First-principles data

formula; symmetry; case; theory; remark; result; measured
Ga8AsSb7; P2; point defect Sb_Ga× (site 2 of 4), 32-atom cell; DFT-HSE06; -; "calculated widest gap near the Fermi level 0.357 eV; calculated gap between filled and empty levels 0.000 eV"; -
Cd3Zn2S2Te3; Cm; -; DFT-HSE06; -; "calculated widest gap near the Fermi level 0.801 eV; calculated gap between filled and empty levels 0.801 eV"; -
eulytine (Bi4Si3O12); -; point defect Pt_Bi, 1 in 8; DFT-r2SCAN; -; "calculated widest gap near the Fermi level 1.683 eV; calculated gap between filled and empty levels 1.683 eV"; undoped Bi4Si3O12 (I-43d): optical gap 4.35 eV (single crystal, transmission cut-off wavelength)
MgBi2O6; P4_2/mnm; point defect Au_Bi, 1 in 8; PBE0-1/3; -; "calculated widest gap near the Fermi level 3.156 eV; calculated gap between filled and empty levels 3.156 eV"; undoped MgBi2O6 (trirutile, P42/mnm): band gap 1.66 eV (powder, UV-Vis diffuse reflectance)
SrBiO2Cl; P2_1/m; point defect V_Cl×, 30-atom cell; DFT-PBEsol; -; "calculated widest gap near the Fermi level 2.629 eV; calculated gap between filled and empty levels 0.262 eV"; undoped SrBiO2Cl (Cmcm): band gap 3.5 eV (powder)
In7GaSe6S2; P1; -; HISS; -; "calculated widest gap near the Fermi level 1.628 eV; calculated gap between filled and empty levels 1.628 eV"; -
Mo4SSeTe6; Cm; point defect Se_Te× (site 3 of 6), 24-atom cell; r2SCAN+rVV10; -; "calculated widest gap near the Fermi level 0.419 eV; calculated gap between filled and empty levels 0.419 eV"; -
Cu2CdGeTe4; I-42m; Mg substituting for Cd, 1 in 4; HSE12s; doubtful; calculated widest gap near the Fermi level 0.745 eV; -